| crystal | space group | case | method | result | expt. |
|---|---|---|---|---|---|
| half-Heusler LiInSi | - | - | r2SCAN | density 4.117 g/cm³; mean distance to the nearest neighbour 2.697 Å; lattice constant a 6.230 Å; mean distance from the In site to its 4 nearest neighbours 2.697 Å | - |
| YGa2 | P6/mmm | - | PBEsol | density 6.253 g/cm³; lattice constant a 4.162 Å | a = 4.2, c = 4.1 Å |
| Cu2 Sc1 Y1 | Fm$\bar{3}$m | - | PBEsol | density 5.901 g/cm³; mean distance to the nearest neighbour 2.878 Å; lattice constant a 6.648 Å; mean distance from Y to its 8 nearest neighbours 2.878 Å; mean distance from Sc to its 8 nearest neighbours 2.878 Å | - |
| Ba1 Ge1 H1 Sc1 | P$\bar{6}$m2 | - | PBEsol | density 4.841 g/cm³; mean distance to the nearest neighbour 2.507 Å; lattice constant a 4.687 Å; lattice constant c 4.615 Å; mean distance from the Sc site to its first shell of neighbours 2.308 Å | - |
| SrZn2Sb2 | P-3m1 | - | r2SCAN | density 5.626 g/cm³; mean distance to the nearest neighbour 2.835 Å; lattice constant a 4.510 Å; lattice constant c 7.739 Å; mean distance from the Sr site to its 6 nearest neighbours 3.347 Å | a = 4.5, c = 7.716 Å (diffraction) |
| C1 N1 Ta1 Ti1 | P4/mmm | - | PBEsol | density 10.38 g/cm³; mean distance to the nearest neighbour 2.164 Å; lattice constant a 3.060 Å; lattice constant c 4.352 Å; mean distance from the Ta site to its 6 nearest neighbours 2.168 Å | - |
| Bi1 La1 Sr1 | Imm2 | - | r2SCAN | density 6.570 g/cm³; mean distance to the nearest neighbour 3.407 Å; lattice constant a 4.883 Å; lattice constant b 4.980 Å; lattice constant c 18.10 Å; mean distance from Sr to its 5 nearest neighbours 3.508 Å | - |
| Ag1 C1 Ni3 | Pm$\bar{3}$m | - | PBEsol | density 9.095 g/cm³; mean distance to the nearest neighbour 2.047 Å; lattice constant a 3.781 Å; mean distance from the Ag site to its 12 nearest neighbours 2.673 Å | - |
| Al1 Nb2 Ti1 | P4/mmm | - | PBEsol | density 6.502 g/cm³; mean distance to the nearest neighbour 2.796 Å; lattice constant a 3.378 Å; lattice constant c 5.834 Å; mean distance from the Nb site to its 14 nearest neighbours 2.981 Å | - |
| rock-salt scandium nitride | Fm$\bar{3}$m | +2.4% axial strain in the [110] direction | PBEsol | density 4.331 g/cm³; mean distance to the nearest neighbour 2.221 Å; shortest distance from N to its first shell of neighbours 2.221 Å; longest distance from N to its first shell of neighbours 2.256 Å; mean transverse strain -0.434 % | unstrained ScN (cubic, Fm-3m): density 4.21 g/cm³ (theoretical density) |
| lead fluoride (PbF$_{2}$) | Fm$\bar{3}$m | - | PBEsol | density 7.958 g/cm³; mean distance to the nearest neighbour 2.552 Å; lattice constant a 5.893 Å; mean distance from the Pb site to its 8 nearest neighbours 2.552 Å | density 7.79 g/cm³ (fluorite, 300 K, X-ray density), a = 5.951 Å (cubic, single crystal) |
| half-Heusler LiZnAs | F-43m | - | PBEsol | density 4.805 g/cm³; mean distance to the nearest neighbour 2.547 Å; lattice constant a 5.882 Å; mean distance from As to its 8 nearest neighbours 2.547 Å | density 4.58 g/cm³ (zincblende), a = 5.94 Å (C1) |
| Ag1 Pt1 Ru1 Ti1 | F$\bar{4}$3m | - | PBEsol | density 12.51 g/cm³; mean distance to the nearest neighbour 2.690 Å; lattice constant a 6.213 Å; mean distance from the Ti site to its 8 nearest neighbours 2.690 Å | - |
| ordered HgTe$_{0.75}$Se$_{0.25}$ | P$\bar{4}$3m | - | PBEsol | density 7.910 g/cm³; mean distance to the nearest neighbour 2.741 Å; lattice constant a 6.426 Å; mean distance from Te to its 4 nearest neighbours 2.812 Å; mean distance from Se to its 4 nearest neighbours 2.698 Å | - |
| MgCu2-type ZrW$_{2}$ | - | biaxially strained by +1% in the (110) plane | PBEsol | density 13.86 g/cm³; mean distance to the nearest neighbour 2.826 Å; shortest distance from W to its first shell of neighbours 2.655 Å; longest distance from W to its first shell of neighbours 2.706 Å; strain normal to the (110) plane -0.916 % | unstrained ZrW2 (Cu2Mg type, Fd-3m): density 14.31 g/cm³ |
| Ag2 Mo1 | Immm | - | r2SCAN | density 10.37 g/cm³; mean distance to the nearest neighbour 2.673 Å; lattice constant a 2.673 Å; lattice constant b 4.353 Å; lattice constant c 8.582 Å; mean distance from the Ag site to its 12 nearest neighbours 2.875 Å | - |
| Ga3 P4 Sb1 | I$\bar{4}$2m | - | PBEsol | density 4.252 g/cm³; mean distance to the nearest neighbour 2.389 Å; lattice constant a 5.632 Å; lattice constant c 11.20 Å; mean distance from the Sb site to its 4 nearest neighbours 2.676 Å | - |
| beta-cobalt aluminide | - | +2.25% axial strain in the [110] direction | PBEsol | density 6.261 g/cm³; mean distance to the nearest neighbour 2.436 Å; shortest distance from Co to its first shell of neighbours 2.436 Å; longest distance from Co to its first shell of neighbours 2.475 Å; mean transverse strain -0.450 % | unstrained CoAl (Pm-3m): density 6.04 g/cm³ (given as specific gravity) |
| TiTa2N3 | P-6m2 | - | PBEsol | density 12.16 g/cm³; mean distance to the nearest neighbour 2.181 Å; lattice constant a 2.911 Å; lattice constant c 8.406 Å; mean distance from the Ta site to its 6 nearest neighbours 2.197 Å | - |
| half-Heusler LiAlSi | - | biaxially strained by -1% in the (110) plane | PBEsol | density 2.023 g/cm³; mean distance to the nearest neighbour 2.539 Å; shortest distance from Li to its first shell of neighbours 2.541 Å; longest distance from Li to its first shell of neighbours 2.553 Å; strain normal to the (110) plane 0.433 % | - |
| B2 IrAl | - | biaxially strained by -1% in the (001) plane | PBEsol | density 13.70 g/cm³; mean distance to the nearest neighbour 2.584 Å; shortest distance from Ir to its first shell of neighbours 2.584 Å; longest distance from Ir to its first shell of neighbours 2.584 Å; strain normal to the (001) plane 1.447 % | unstrained IrAl (Pm-3m): density 13.709 g/cm³ (X-ray) |
| ordered CaTe$_{0.75}$Se$_{0.25}$ | Pm$\bar{3}$m | - | PBEsol | density 4.336 g/cm³; mean distance to the nearest neighbour 3.100 Å; lattice constant a 6.199 Å; mean distance from Se to its 6 nearest neighbours 3.100 Å; mean distance from Te to its 6 nearest neighbours 3.100 Å | - |
| Ru4 Sc3 Ti1 | Im$\bar{3}$m | - | PBEsol | density 7.918 g/cm³; mean distance to the nearest neighbour 2.714 Å; lattice constant a 6.268 Å; mean distance from Sc to its 8 nearest neighbours 2.714 Å; mean distance from Ti to its 8 nearest neighbours 2.714 Å | - |
| zinc-blende cadmium telluride | F$\bar{4}$3m | biaxially strained by +2.4% in the (001) plane | PBEsol | density 5.722 g/cm³; mean distance to the nearest neighbour 2.830 Å; shortest distance from Te to its first shell of neighbours 2.830 Å; longest distance from Te to its first shell of neighbours 2.830 Å; strain normal to the (001) plane -3.312 % | unstrained CdTe (F-43m): density 5.86 g/cm³ (300 K) |